Calculated properties

DFT (LDA) predicts that Be2YNbSi2 (space group P-3m1) (+1% biaxial strain in the (0001) plane) has a calculated band gap Eg of 0.00 eV.
DFT (r2SCAN) gives ordered Zr0.5Hf0.5Si0.5Ge0.5 (space group No. 25) a mean density of states in a window of roughly ±0.2 eV centred on EF of 0.369 states/eV per atom.
PBE+D3(BJ) gives VSnSe2S2 (space group No. 156) (uniaxially strained by -4.5% along [1-100]) a magnetization M of 0.18 Bohr magnetons per atom.
r2SCAN+rVV10 gives SnReS2Se2 (space group No. 156) (remark: doubtful: it includes the strain energy of another functional's geometry) a ΔEf of -0.18 eV atom⁻¹.
DFT (r2SCAN) gives CoNi2B3 (space group No. 38) a mean density of states in a window of roughly ±0.4 eV centred on EF of 0.365 states/eV per atom.
PET-MAD-S 1.6+D3(BJ) (machine-learned potential) predicts that ordered Na0.75Li0.25S (space group No. 164) ((0001) in-plane biaxial strain of +2.4%) has an atomic volume of 20.7 Å³/atom.
PBEsol+D3(BJ) predicts that LuAuGe (space group No. 186) (uniaxially strained by +1.5% along [11-20]) has an atomic volume of 18.8 Å³/atom. Experiment gives unstrained LuAuGe (P63mc) a volume of 19.68 Å³/atom (diffraction).
HSE06@PBE gives Ag4FCl3 (space group No. 123) ((110) in-plane biaxial strain of +1%) a calculated band gap Eg of 2.01 eV.
PET-OMat-S (machine-learned potential) gives Ga3NAs2 (space group No. 156) a bulk modulus B of 72 GPa.
MACE-MPA-0 (machine-learned potential) gives SrCuN (space group No. 194) a ΔEf of -0.08 eV atom⁻¹.
hybrid DFT (HSE06) predicts that TiNF (titanium nitride fluoride) (space group No. 216) has a calculated band gap Eg of 2.97 eV.
DFT-PBEsol predicts that WFeCu2Sb2 (space group No. 99) (uniaxially strained by +4.5% along [110]) has a magnetization M of 0.00 Bohr magnetons per atom.
DFT-PBEsol gives ordered Si0.25Ge0.75C (space group No. 215) (uniaxially strained by +2% along [001]) a CBM effective mass of 0.39 m_e.
DFT-PBE gives CdZn4SSe4 (space group R3m) (+1.5% uniaxial strain along [0001]) a ΔE vs. the undeformed cell of 1.391 meV atom⁻¹ and a uniaxial stress (tension positive) of 1.325 GPa.
hybrid DFT (HSE06) gives Ba2FeNbO6 (space group P4/mmm) (started as Amm2) a magnetization M of 0.50 Bohr magnetons per atom.
DFT-PBEsol gives InCu3O2 (space group No. 166) (at 7.5 GPa) a lowest zone-center optical phonon frequency (negative if imaginary) of 65.67 cm^-1.